DFT-LDA predicts that In$_6$AsSb$_5$ (Pmmm) has a density of states within about 0.4 eV of the Fermi level of 0.529 states/eV per atom.
GGA-PBEsol predicts that LaHI$_2$ (R3m) has a calculated band gap of 2.77 eV.
HSE12 gives CsRbV2N4 (F-43m) (-3.6% biaxial strain in the (001) plane, other dimensions held) a calculated smallest direct gap of 1.687 eV.
GGA-PBEsol predicts that NiCr$_3$ (Pm$\bar{3}$n) ((001) biaxial strain, ε = -0.5%) has a reflectance at 589 nm of 71.41 %, a refractive index at 589 nm of 3.405, an extinction coefficient at 589 nm of 5.314, a refractive index at 193 nm of 0.892 and an extinction coefficient at 193 nm of 2.375.
SG4 gives AuSn4P2 (C2/m) a density of states within about 0.2 eV of the Fermi level of 0.344 states/eV per atom.
HSE predicts that Co$_2$BaSi (P6$_3$/mmc) (remark: doubtful) has a formation energy of -0.29 eV/atom.
BEEF-vdW predicts that S (I4/mmm) has a volume of 25.4 Å³/atom. When S (Fddd) is measured, the volume is 25.76 Å³/atom (298 K, diffraction).
OFR2 gives Al$_2$Fe$_3$ (Fdd2) ((010) biaxial strain, ε = -2.4%) a calculated band gap of 0.00 eV.
GGA-PBEsol predicts that Sc$_4$Pb$_2$BaO$_9$ (R$\bar{3}$m) has a hole mass (harmonic mean over directions) of 1.623 m_e.
HSE predicts that VCr$_2$CdO$_6$ (R3) (uniaxial [11$\bar{2}$0] strain of +2%) has a largest spin moment on one atom of 2.616 μB.
HSE gives BaLa2Nb2O9 (I4/mmm) a lattice constant a of 3.970 Å, a lattice constant c of 25.10 Å, a density of 6.253 g/cm³ and a mean distance to the nearest neighbour of 2.116 Å.
HSE gives AlCo$_3$MoNb$_3$ (P$\bar{6}$m2) (remark: doubtful: it includes the strain energy of another functional's geometry) a formation energy of 0.45 eV/atom.
HSE predicts that Sn2SiGe3Se12 (P1) has a calculated band gap of 2.10 eV.
HSE12 gives GaMnAu$_4$ (Cmmm) a density of states within about 0.2 eV of the Fermi level of 0.218 states/eV per atom, a spin polarisation near the Fermi level of -9.54 % and a largest spin moment on one atom of 4.523 μB.
r2SCAN+SOC predicts that CrZrSi$_4$C$_6$ (Pmm2) (uniaxial [001] strain of -3%) has a net magnetic moment of 0.16 μB/atom.
optPBE-vdW gives LiBeP (P63/mmc) a formation energy of -0.62 eV/atom.